Computed values

formula, space group, case, experiment, method, result
Be₃SnS₂Te₂, P3m1, under an applied pressure of 6 GPa, -, r2SCAN+SOC, electronic DOS in a window of about ±0.2 eV centered on the Fermi energy 0.197 states/eV per atom
ordered Ga₀.₇₅Al₀.₂₅N, R3m, [112̄0] axis strained uniaxially by +0.8%, "Ga0.75Al0.25N (alloy): optical gap = 4.2 eV (film, nanostructure, 10 K, approximate absorption edge, waveguide layer in GaN quantum dot heterostructure, photoluminescence excitation)", hybrid DFT (HSE06), computed band gap 3.40 eV
Pd₂Si₃, P6₃/mmc, [0001] axis strained uniaxially by +2.4%, -, MVS, electronic DOS in a window of about ±0.2 eV centered on the Fermi energy 0.248 states/eV per atom
Mg₂ZnCdPt₂O₈, Imm2, [010] axis strained uniaxially by +0.5%, -, DFT (r2SCAN), ΔE vs. the undeformed cell 0.204 meV per atom; uniaxial normal stress (compression negative) 1.129 GPa
beta-FeB, Pnma, -, "ordered moment = 1.1 μB (for Fe, 4 K, magnetisation)", hybrid DFT (HSE06), electronic DOS in a window of about ±0.2 eV centered on the Fermi energy 0.194 states/eV per atom; spin polarisation near the Fermi level -32.00 %; largest on-site spin moment 3.063 μ_B
MoNi₄, I4/m, -, -, BEEF-vdW, ΔEf -0.07 eV per atom
HfNbMn2, P4/mmm, -, -, DFT (r2SCAN), volume per atom 14.9 Å³/atom
1T-HfSe₂, P3̄m1, [112̄0] axis strained uniaxially by -1%, -, PET-MAD-S 1.6+D3(BJ) (machine-learned potential), average κL at room temperature 5.971 W/(m·K); lattice thermal conductivity perpendicular to the c axis at room temperature 8.213 W/(m·K); lattice thermal conductivity κL along c at room temperature 1.487 W/(m·K); isotropic average of the lattice thermal conductivity tensor at room temperature in the absence of isotopic disorder 6.021 W/(m·K)